HSEsol gives the (10-10) surface of MgZn2F6 in P-31m (17.7 Å film) a computed smallest direct gap of 6.771 eV.
BEEF-vdW predicts that In3Ga2AlN3As3 in No. 8 has a volume of 19.7 Å³/atom.
DFT-PBEsol predicts that Ni_Pt in YPt2Pd in No. 123 (1 in every 16 substituted) has a density of states within about 0.4 eV of the Fermi level of 0.715 states/eV per atom.
DFT-r2SCAN gives P_O in La3SnO2 in No. 139 (1 in every 10 substituted) a density of states within about 0.4 eV of the Fermi level of 0.359 states/eV per atom.
DFT-HSE06 gives Pb substituting for Mg in MgO2 in Pa-3 (1 in 16) a computed widest gap near the Fermi level of 4.463 eV and a computed gap between filled and empty levels of 4.463 eV. When MgO2 (Pa-3) is measured, the optical gap is 4.41 eV (nanostructure, UV-Vis absorption).
DFT-PBEsol predicts that Sn_Ga in MoMnGaC in No. 164 (1 in every 8 substituted) has a density of states within about 0.4 eV of the Fermi level of 0.522 states/eV per atom, a spin polarisation near the Fermi level of -27.76 %, a net spin moment of the cell of 16.71 μB and a largest spin moment on one atom of 2.051 μB.
DFT-HSE06 gives the (100) surface of UAsS in I4/mmm (5.7 Å film) (remark: doubtful: it includes the strain energy of another functional's geometry) a surface energy of 0.95 J/m2.
N12 predicts that post-titanite CaGe2O5 has a computed widest gap near the Fermi level of 3.235 eV and a computed gap between filled and empty levels of 3.235 eV.